crystal	symmetry	case	method	remark	result	observed
AsCoLa	I41md, #109	-	r²SCAN+rVV10	doubtful: a missing or small moment may come from starting with too little spin, or none	average DOS within approximately ±0.2 eV of the Fermi level 0.983 states/eV per atom	-
willemite-II Si3N4	I-43d	-	DFT-r2SCAN	-	volume per atom 9.5 Å³ per atom	Si3N4 (P63/m): volume = 10.39 Å³/atom (200 K, diffraction)
La2Nb2C3	C2/m	-	DFT-r2SCAN	-	formation energy -0.43 eV per atom	-
C4H7I2NS2	Cc, #9	+0.8% [010] uniaxial strain	DFT-r2SCAN	-	unit-cell edge length b 6.037 angstrom; theoretical density 2.516 g/cm^3; mean nearest-neighbor separation 1.410 angstrom; shortest center-to-vertex distance in the N coordination polyhedron 1.321 angstrom; longest center-to-vertex distance in the N coordination polyhedron 1.463 angstrom	C4H7I2NS2 (Cc): a = 16.121, b = 5.95, c = 13.105 Å (293 K, X-ray diffraction, on the paper's own axes)